{"formula": "antifluorite lithia", "case": "at 6 GPa", "xc": "HSE06@PBE", "calculated electronic band gap [eV]": 6.81, "measured": "Li2O (Fm-3m) at ambient pressure: band gap 8.0 eV"}